Calculated properties

Task: estimate the v2-sregTM result for tetragonal Cd4ZnSe5 (I-4).
Answer: computed band gap 0.96 eV

Task: estimate the MS-PBEl result for cubic VMnFeMg (F-43m) (remark: doubtful).
Answer: computed band gap 0.00 eV

Q: What does HSE06 give for trigonal TaNb2MoCo8 (P3m1) (P = 10 GPa)?
A: The computed band gap is 0.00 eV.

Q: What does MS-B86bl give for rhombohedral RbIn2TiCl6 (R3) (+0.75% equibiaxial strain in (0001))?
A: The computed band gap is 0.00 eV.

Task: estimate the PBEsol+DMFT result for tetragonal TaCo4Al3 (P4/mmm).
Answer: computed band gap 0.00 eV

Q: What does MN15-L give for tetragonal Ca2FeO3Br (P4/nmm) (remark: not the ground state)?
A: The computed band gap is 0.20 eV.

Q: What does HSE06 give for cubic RhBiSe (P213) (+2% equibiaxial strain in (111))?
A: The computed band gap is 0.55 eV.

Task: estimate the HSE06 result for CdMg5S5Se (P3m1).
Answer: computed band gap 3.34 eV

Q: What does GW (G₀W₀@r²SCAN) give for trigonal Hg2Cd4S3Se3 (P3m1)?
A: The computed band gap is 0.79 eV.

Task: estimate the HSE06 result for triclinic Li2BeSiTe4 (P1) (+4.5% equibiaxial strain in (001)).
Answer: computed band gap 1.32 eV

Q: What does HSE06 give for rhombohedral MnRuRhGa (R3m)?
A: The computed band gap is 0.00 eV.

Task: estimate the BEEF-vdW result for hexagonal Zr6SiP2 (P-62m).
Answer: computed band gap 0.00 eV

Q: What does PBEsol give for V6MoFe (P4/mmm) (+0.8% biaxial strain in the (001) plane)?
A: The computed band gap is 0.00 eV.

Task: estimate the GFN1-xTB (tight binding) result for trigonal Ti2Pt3S3Se7 (P3m1).
Answer: computed band gap 0.00 eV

Task: estimate the vdW-DF-C09 result for Sr2Os4GeP3 (Amm2) (on the lattice of Sr2Fe4GeP3).
Answer: computed band gap 0.00 eV

Q: What does LDA give for monoclinic ScOI (C2/m) (-2% equibiaxial strain in (100))?
A: The computed band gap is 1.70 eV.

Q: What does PBEsol give for orthorhombic YCoIr4 (Cmmm) (P = 10 GPa)?
A: The computed band gap is 0.00 eV.

Q: What does MS0 give for cubic CrCd3 (Pm-3m) (remark: not the ground state)?
A: The computed band gap is 0.00 eV.

Q: What does LDA give for Pd2Pt3Ni2 (I4mm)?
A: The computed band gap is 0.00 eV.

Q: What does vdW-DF2 give for tetragonal Bi2VAlO6 (P4/mmm)?
A: The computed band gap is 0.00 eV.

Q: What does PBEsol give for trigonal B4P3As (P3m1) (+3.6% [11-20]/[1-100] shear strain)?
A: The computed band gap is 0.30 eV.

Q: What does HSE06+D3 give for monoclinic C3H9ClSn (P21/m) (P = 2 GPa)?
A: The computed band gap is 6.19 eV.

Q: What does HSE06+D3(BJ) give for monoclinic C6Cl2N2S4 (P21/c) (P = 6 GPa)?
A: The computed band gap is 0.81 eV.

Q: What does GW (G₀W₀@PBEsol) give for KrF3 (P21/c) (at 1.5 GPa)?
A: The computed band gap is 6.08 eV.

Task: estimate the HSE06@PBE result for monoclinic Ga5P3As2 (C2) ((010) in-plane biaxial strain of -3%, no out-of-plane cell relaxation).
Answer: computed band gap 1.86 eV
Measurements on unstrained GaAs0.4P0.6 (alloy, F-43m) find a band gap of 2.1 eV (300 K).

Task: estimate the HSE06 result for trigonal MgZnSi2O6 (P3m1).
Answer: computed band gap 2.89 eV

Task: estimate the r2SCAN result for monoclinic HfZrSi2O8 (Pm).
Answer: computed band gap 4.78 eV

Q: What does HSE12 give for cubic ZrCu4Ga (F-43m)?
A: The computed band gap is 0.00 eV.

Task: estimate the HSE06 result for monoclinic Ru4NiAl5 (C2/m) (under uniaxial strain of +1.5% in the [010] direction).
Answer: computed band gap 0.00 eV

Q: What does LDA give for hexagonal ZrS2 (P63mc) (keeping the ZrSe2 lattice)?
A: The computed band gap is 1.08 eV.
When unstrained ZrS2 (P-3m1) is measured, the band gap is 1.78 eV (single crystal, optical absorption).

Q: What does r2SCAN give for monoclinic Sc2Fe2CoAl (C2/m) (+1% equibiaxial strain in (100))?
A: The computed band gap is 0.00 eV.

Task: estimate the LDA result for trigonal InScN2 (P-3m1).
Answer: computed band gap 1.08 eV